Computed values

r2SCAN predicts that Zr2LiSb3 (P-4m2) has a shear modulus of elasticity of 39 GPa and a Young's modulus of elasticity of 102 GPa. r²SCAN+rVV10 predicts that In2NaCsTe4 (P4/nbm) has a volume per atom of 35 Å^3/atom. r²SCAN+rVV10 predicts that Ba8Cs2Te9 (R-3m) has a mass density of 4.93 g/cm³, an energy relative to the most stable decomposition products of 44 meV per atom and a cohesive energy E_c of 4.14 eV atom⁻¹. PBEsol predicts that Th5Pb2O12 (C2/m) has a mass density of 9.66 g/cm³. r²SCAN+rVV10 gives Cu4K2S3 (P63/mcm) a calculated energy band gap of 0.2 eV. r²SCAN+rVV10 predicts that MnCsF4 (P4/mbm) (remark: the magnetic order is undecided) has a maximum local moment m_max of 3.25 Bohr magnetons, a μ_0M_s of 0.47 T and a FM stabilisation energy against the most favourable competing order of 0.0 meV per magnetic atom. In experiments on MnCsF4 (P4/n), the ordered moment is 4 μB (for Mn, 2.2 K, neutron powder diffraction). r²SCAN+U predicts that MnTiO2F2 (I41md) has a mass density of 4.13 g/cm³ and an energy relative to the most stable decomposition products of 28 meV per atom. r2SCAN gives Gd3O4F (R-3m) a volume per atom of 14 Å^3/atom.